Q: What does r²SCAN+rVV10 give for alpha-TiNBr (Pmmn)?
A: The magnetization M is 0.0 Bohr magnetons per atom.

Task: estimate the r2SCAN result for TaMn4GaAl2 (I4/mmm).
Answer: site magnetic moment (max.) 3.34 Bohr magnetons, net magnetization 1.20 T, absolute spin polarisation at the Fermi level 51 % and ferromagnetic stabilization energy relative to the lowest competing magnetic order 85 meV per magnetic atom

Task: estimate the PBE result for MgNiMn3O8 (Cm).
Answer: site magnetic moment (max.) 2.39 Bohr magnetons, net magnetization 0.61 T and ferromagnetic stabilization energy relative to the lowest competing magnetic order -89 meV per magnetic atom

Task: estimate the r2SCAN result for lanthanum cobaltite (P-1).
Answer: net magnetization 0.41 T and ferromagnetic stabilization energy relative to the lowest competing magnetic order 18 meV per magnetic atom
Experimentally, LaCoO3 (phase not stated) has a saturation moment per atom of 0.12 μB (10 K, tensile-strained epitaxial film on LSAT(110), magnetization curve).

Q: What does r2SCAN give for SrZnSbAs (Pnma)?
A: The E_f is -0.8 eV per atom.

Task: estimate the r2SCAN result for RuSbO4 (I41md).
Answer: E_f -1.4 eV per atom

Q: What does r2SCAN give for NaPtIn2 (Cmcm)?
A: The E_f is -0.5 eV per atom.

Task: estimate the r2SCAN result for Cs2LiScBr6 (P-3m1).
Answer: magnetization M 0.0 Bohr magnetons per atom

Q: What does r²SCAN+rVV10 give for AgNb2Te4 (Pm)?
A: The ρ is 7.37 g cm⁻³, the E_hull (compound itself excluded from the hull) is 21 meV/atom, the cohesive energy per atom is 4.27 eV per atom and the total density of states (TDOS) at EF is 0.43 per eV per atom.

Task: estimate the r2SCAN result for Cu2ZnTcO6 (P-1).
Answer: ρ 5.96 g cm⁻³, E_hull (compound itself excluded from the hull) 76 meV/atom and cohesive energy per atom 4.43 eV per atom

Q: What does PBE give for TaIrSb (Pnma)?
A: The atomic volume is 18 Å³/atom.

Task: estimate the r²SCAN+U result for NaV2O4 (P2_1/m).
Answer: atomic volume 12 Å³/atom
When NaV2O4 (C2/c) is measured, the volume is 11.58 Å³/atom (293 K, diffraction).

Task: estimate the r2SCAN result for Sr2BN2(N3) (R-3m).
Answer: E_f -0.8 eV per atom

Q: What does HSE06 give for Na6ZrO5 (I4mm)?
A: The calculated bandgap energy is 4.1 eV.

Task: estimate the PBE result for cerium tetraboride (P4/mbm).
Answer: calculated bandgap energy 0.0 eV

Q: What does r2SCAN give for K2Mg3SiP4 (C222)?
A: The magnetization M is 0.0 Bohr magnetons per atom.